CuCdGaS<sub>3</sub> (No. 122) by DFT (r2SCAN) -> cell volume per atom 21 A^3/atom
BaSnS<sub>3</sub> (No. 62) by hybrid DFT (HSE06) -> cell volume per atom 25 A^3/atom
BaPdS2 (Cmcm) by r²SCANh -> cell volume per atom 26 A^3/atom
Ca4YTe5 (I4/mmm) by r²SCAN+rVV10 -> cell volume per atom 31 A^3/atom
Hg-1223 (Ba<sub>2</sub>Ca<sub>2</sub>Cu<sub>3</sub>HgO<sub>8</sub>) by DFT (r2SCAN) -> cell volume per atom 15 A^3/atom
BaMnS<sub>2</sub> (No. 62) by DFT (r2SCAN) -> cell volume per atom 25 A^3/atom
Sc<sub>4</sub>V<sub>23</sub>FeGe<sub>24</sub> (No. 5) by DFT-PBEsol -> cell volume per atom 15 A^3/atom
Zr<sub>3</sub>Rh<sub>5</sub> (No. 63) by DFT (r2SCAN) -> cell volume per atom 16 A^3/atom
ordered TaTe<sub>0.5</sub>S<sub>1.5</sub> (No. 44) by r²SCAN+rVV10 -> cell volume per atom 22 A^3/atom
Al<sub>2</sub>SiTe (No. 122) by DFT (r2SCAN) -> cell volume per atom 26 A^3/atom
Na<sub>3</sub>Sr<sub>2</sub>TaO<sub>6</sub> (No. 12) by DFT (r2SCAN) -> cell volume per atom 14 A^3/atom
ordered ZnSnSb<sub>1.5</sub>P<sub>0.5</sub> (No. 5) by r²SCAN+rVV10 -> cell volume per atom 29 A^3/atom
Cd<sub>3</sub>Pd(H<sub>2</sub>PO<sub>3</sub>)<sub>8</sub>·4H<sub>2</sub>O (No. 1) by r²SCAN+rVV10 -> cell volume per atom 10 A^3/atom
Zn11BeTi24O60 (Imm2) by DFT (r2SCAN) -> cell volume per atom 13 A^3/atom
Cu<sub>2</sub>MgSiSe<sub>3</sub>S (No. 8) by r²SCANh -> cell volume per atom 21 A^3/atom
VNi<sub>7</sub>Si<sub>16</sub> (No. 225) by DFT (r2SCAN) -> cell volume per atom 13 A^3/atom
Nb2V2C3 (C2/m) by DFT (r2SCAN) -> cell volume per atom 11 A^3/atom
Zn7Rh(O2)8 (P-1) by DFT (r2SCAN) -> cell volume per atom 10 A^3/atom
CaZnBi2 (I4/mmm) by DFT (r2SCAN) -> cell volume per atom 28 A^3/atom
BaPt4GaGe (Cmmm) by r²SCAN+rVV10 -> cell volume per atom 18 A^3/atom
Cu2ZnSiTeS3 (Cm) by DFT (r2SCAN) -> cell volume per atom 20 A^3/atom
MnPtO4 (P21/c) by DFT (r2SCAN) -> cell volume per atom 10 A^3/atom
V<sub>4</sub>Fe<sub>5</sub>Zn (No. 123) by DFT (r2SCAN) -> cell volume per atom 13 A^3/atom
ThZrC<sub>2</sub> (No. 166) by DFT (r2SCAN) -> cell volume per atom 16 A^3/atom
ordered Sr<sub>0.5</sub>Ca<sub>1.5</sub>LaSbO<sub>6</sub> (No. 1) by hybrid DFT (HSE06) -> cell volume per atom 14 A^3/atom
MnFe<sub>5</sub>Al<sub>4</sub> (No. 47) by DFT (r2SCAN) -> cell volume per atom 13 A^3/atom
K<sub>2</sub>NaGaP<sub>2</sub> (No. 72) by r²SCAN+rVV10 -> cell volume per atom 25 A^3/atom [expt.: volume 25.56 Å³/atom (diffraction)]
BiMn<sub>2</sub>O<sub>6</sub> (No. 162) by DFT (r2SCAN) -> cell volume per atom 11 A^3/atom
orthorhombic Sm(CO<sub>3</sub>)(OH) (No. 19) by DFT (r2SCAN) -> cell volume per atom 11 A^3/atom
RaCoO<sub>2</sub> (No. 63) by DFT (r2SCAN) -> cell volume per atom 17 A^3/atom
Rb<sub>3</sub>Sb<sub>2</sub>Cl<sub>9</sub> (No. 62) by r²SCAN+rVV10 -> cell volume per atom 30 A^3/atom
FeNbO<sub>4</sub> (No. 12) by r²SCAN+rVV10 -> cell volume per atom 13 A^3/atom [expt.: volume 12.11 Å³/atom (diffraction)]